First-principles data

| Compound | Symmetry | System | Theory | Remark | Result | expt. |
|---|---|---|---|---|---|---|
| CoNb₅PtRu₅ | Imm2 | - | r2SCAN+rVV10 | - | volume 15.1 Å³ per atom | - |
| AuCl₄K₅ | C2/m | - | PBEsol | doubtful | effective mass of electrons 0.84 m_0 | - |
| AgCuZn₄ | C2/m | - | r²SCAN | - | volume 14.0 Å³ per atom | - |
| tetragonal dimolybdenum nitride | - | [110]–[001] shear strain: +3.6% | PBEsol | - | DOS within ~0.2 eV of EF 0.670 states/eV per atom; strain energy Es 2.965 meV atom⁻¹; tangential stress 2.433 GPa | - |
| CuGa₂Hf₆ | P6̄2m | - | PET-OMat-S (machine-learned potential) | - | GH 37.95 GPa; Young's modulus E in the Hill approximation 102.8 GPa; stiffness matrix element C11 179.3 GPa; stiffness matrix element C12 63.80 GPa; stiffness matrix element C13 112.6 GPa; stiffness matrix element C33 122.3 GPa | - |
| Co₄FeRu | Pmmm | - | PBEsol+SOC | - | calculated bandgap 0.00 eV | - |
| Be₂HgSe₅Zn₂ | R3m | under uniaxial strain of -1.5% in the [112̄0] direction | HSE06 | - | calculated lowest direct bandgap 1.463 eV | - |
| Nb₃V | Cmcm | under uniaxial strain of -1% in the [001] direction | SevenNet-0 (machine-learned potential) | - | volume 17.3 Å³ per atom | - |
| SrCoRh4P2 | Immm | - | HSE06 | doubtful: it includes the strain energy of another functional's geometry | E_f -0.71 eV atom⁻¹ | - |
| AgHg2GaTe4 | I-42m | -2.25% biaxial strain in the (001) plane | PET-OMat-S (machine-learned potential) | - | volume 33.7 Å³ per atom | - |
| BrF₆Li | R3̄m | - | HSE06 | - | calculated lowest direct bandgap 4.947 eV | - |
| Pb5CdSeTe5 | P3m1 | - | SCAN+rVV10 | - | calculated bandgap 0.76 eV | - |
| Au₅Ge | R32 | - | PBEsol | - | DOS within ~0.2 eV of EF 0.286 states/eV per atom | - |
| Nb4Ag3Au5 | I4mm | - | MACE-MPA-0 (machine-learned potential) | - | lowest optical phonon frequency at Γ (imaginary shown as negative) 40.33 1/cm | - |
| yttrium dicarbide | C2/c | - | rMS-RPBEl | doubtful: it includes the strain energy of another functional's geometry | E_f -0.29 eV atom⁻¹ | YC2 (I4/mmm): formation enthalpy = -90.9 kJ/mol (give or take 0.059, at 298 K, by Knudsen effusion mass spectrometry) |
| Cr₇Ir | P4/mmm | - | PBEsol | doubtful | DOS within ~0.2 eV of EF 0.967 states/eV per atom; near-EF spin polarization 27.15 %; GH 122.9 GPa; Young's modulus E in the Hill approximation 315.6 GPa; stiffness matrix element C11 408.4 GPa; stiffness matrix element C12 179.8 GPa | - |
| Pb2Cd2S3Te | R3m | - | r²SCAN | - | calculated bandgap 0.91 eV | - |
| ZnSb2O6 | C2/m | - | r²SCAN | - | effective mass of electrons 0.25 m_0 | - |
| Fr3HBr2 | P-3m1 | - | PBEsol | - | GH 5.27 GPa; Young's modulus E in the Hill approximation 13.50 GPa; stiffness matrix element C11 15.56 GPa; stiffness matrix element C12 6.13 GPa; stiffness matrix element C13 8.43 GPa | - |
| HfZr3Sb2P2 | P3m1 | - | PET-OMAD-S (machine-learned potential) | - | GH 69.61 GPa; Young's modulus E in the Hill approximation 174.5 GPa; stiffness matrix element C11 175.2 GPa; stiffness matrix element C12 73.38 GPa; stiffness matrix element C13 93.81 GPa; stiffness matrix element C33 196.2 GPa | - |
| Al₃Co₂Cu | P3m1 | - | PBEsol | - | volume 13.1 Å³ per atom | - |
| C₁₂H₃₀I₄N₂ | C2/m | - | r2SCAN+D3(BJ)-ATM | doubtful | mh* (harmonic average over directions) 3.821 m_0 | - |
| BAlPSb | Pmm2 | - | PET-OMat-S (machine-learned potential) | - | volume 19.3 Å³ per atom | - |
| GeSi₂Ti₅ | I4/mcm | - | r²SCAN | - | DOS within ~0.4 eV of EF 0.978 states/eV per atom | - |